Al4NPAs2 (P-42m), +1% biaxial strain in the (001) plane / DFT-HSE06 (remark: without LO-TO splitting) / highest phonon wavenumber at q = 0 (without LO–TO splitting): 502 1/cm
CdSbP (I2₁2₁2₁, no. 24) / PET-OMAD-S (machine-learned potential) / B0: 39 GPa
Ag₂Al₂S₃Se (C2, no. 5) / DFT-PBEsol / heat of formation: -0.7 eV atom⁻¹
rocksalt lead sulfide / rVV10 / highest phonon frequency at q = 0 for the cell used in the calculation: 228.3 1/cm
HfP₂ (hafnium diphosphide) (P4/nmm, no. 129) / LDA (VWN) / DOS near EF (about ±0.2 eV): 0.314 states/eV per atom
ThCr2Si2-type LaCo₂Si₂ / PBEsol+DMFT / highest long-lived on-site d-electron moment in the paramagnetic (PM) phase: 0.189 μB / maximum instantaneous local moment of a d shell: 1.395 μB / quasiparticle mass enhancement: 1.280
Zr₂CSb (P6₃/mmc, no. 194) / DFT-PBEsol / mean atomic volume: 17 A^3/atom
ZnMoO₄ (zinc molybdate) (P2/c, no. 13), -1.5% uniaxial strain parallel to [001] / DFT-PBEsol / mean atomic volume: 11 A^3/atom [lab value: unstrained ZnMoO4 (P-1): volume = 14.27 Å³/atom (diffraction)]
Ag₂CdSiO₄ (I4̄2m, no. 121) / DFT-r2SCAN (remark: without LO-TO splitting) / highest phonon wavenumber at q = 0 (without LO–TO splitting): 875 1/cm
InGaAl2N4 (Amm2) / PBEsol on HSE06 bands + spin-orbit coupling / orientation-averaged electron mobility at 300 K: 1050 cm²/Vs / 300 K electron mobility averaged within the strain plane: 1080 cm²/Vs / electron drift mobility at 300 K, perpendicular to the strain plane: 991.5 cm²/Vs / p-type carrier mobility at 300 K (orientational average): 75.06 cm²/Vs / hole mobility at 300 K averaged over directions in the strained plane: 89.35 cm²/Vs / p-type carrier mobility at 300 K, perpendicular to the plane of applied strain: 46.48 cm²/Vs
BaSrNF (R3m, no. 160) / MS0 / heat of formation: -1.9 eV atom⁻¹
RhPt (Pm3̄m, no. 221) / TPSS / heat of formation: 0.2 eV atom⁻¹
Ge₂SeTe (R3m, no. 160) / r²SCAN+rVV10 (remark: without LO-TO splitting) / highest phonon wavenumber at q = 0 (without LO–TO splitting): 218 1/cm
HgPbSe2 (Cm), at 4 GPa / DFT-PBEsol / lowest q = 0 optical phonon frequency ν_opt (minus sign if imaginary): 20.86 1/cm
TaNb3 (Cmcm) / HISS / mean atomic volume: 18 A^3/atom
CaMg3SnN4 (Cm) / DFT-PBEsol / calculated band gap: 0.9 eV